Compound; Symmetry; System; experimental value; Functional; Remark; Result
(100)-oriented LiSbS surface; #11; 8.8 Å film; -; HSEsol; -; calculated smallest direct gap 1.114 eV
ordered Mg0.5Zn0.5Se0.75Te0.25; #8; P replacing Se (P_{Se}) (next to 1 Mg and 3 Zn), 1 in 12; -; EV93; -; "calculated widest gap near the Fermi level 2.194 eV; calculated gap between filled and empty levels 0.000 eV"
Co4RhTi5; #123; -; -; DFT-r2SCAN; -; "density of states within about 0.2 eV of the Fermi level 0.713 states/eV per atom; spin polarisation near the Fermi level 53.03 %; largest spin moment on one atom 1.387 μB"
A15 SnV3; -; Cr replacing Sn (Cr_{Sn}), 1 in 8; -; DFT-HSE06; -; substitution energy 1.79 eV
AlTi5HfC3; #160; neutral interstitial Ti (Ti_{i}), 40-atom cell, from the pure elements; -; SOGGA11; doubtful: it includes the strain energy of another functional's geometry; formation energy 4.82 eV
Zr4BN2; #63; O replacing N (O_{N}), 1 in 12; -; DFT-HSE06; -; density of states within about 0.4 eV of the Fermi level 0.273 states/eV per atom
ordered In0.25Ga0.25Al0.5N; #112; Ge replacing In (Ge_{In}), 1 in 4; -; DFT-r2SCAN; -; substitution energy 1.47 eV
Nb3Ti4; #139; -; -; HISS; -; density of states within about 0.2 eV of the Fermi level 1.445 states/eV per atom
PdPt7Ge3Si5; #6; neutral Ge vacancy (V_{Ge}) (next to 2 Ge, 2 Pd and 4 Pt), 32-atom cell, from the pure elements; -; rev-vdW-DF2; doubtful: it includes the strain energy of another functional's geometry; formation energy 0.59 eV
W2V2CN3; #42; -; -; vdW-DF; -; density of states within about 0.4 eV of the Fermi level 0.309 states/eV per atom
Ta7Mo; P2/m; Nb substituting for Ta (site 2 of 4), 1 in 28; -; DFT-r2SCAN; -; "lattice constant a 2.857 Å; lattice constant b 9.243 Å; lattice constant c 5.454 Å; mean distance from the doped site to its 8 nearest neighbours 2.833 Å; change in volume per atom -0.020 %"
(101)-oriented LiCl surface; #136; 10.1 Å film; -; DFT-PBEsol; -; surface energy 0.25 J/m²
Al4N2AsP; #9; -; -; DFT-r2SCAN; -; "mean distance from P to its 4 nearest neighbours 2.317 Å; mean distance from As to its 4 nearest neighbours 2.364 Å"
Tl9Pd13; #164; neutral Pd vacancy (V_{Pd}) (site 4 of 4), 44-atom cell; -; DFT-r2SCAN; -; "mean outward shift of the defect site's first shell of neighbours -0.046 Å; largest shift of a host atom 0.257 Å"
SrNb2O6; C2/m; Cl substituting for O (site 1 of 3), 1 in 18; undoped SrNb2O6 (P21/c): band gap = 4.18 eV (powder, UV-vis diffuse reflectance absorption edge); GW (G0W0 from r2SCAN); -; "calculated widest gap near the Fermi level 3.574 eV; calculated gap between filled and empty levels 2.016 eV"
ordered LaP0.5As0.5; #123; neutral As vacancy (V_{As}), 32-atom cell; -; DFT-r2SCAN; -; density of states within about 0.4 eV of the Fermi level 0.265 states/eV per atom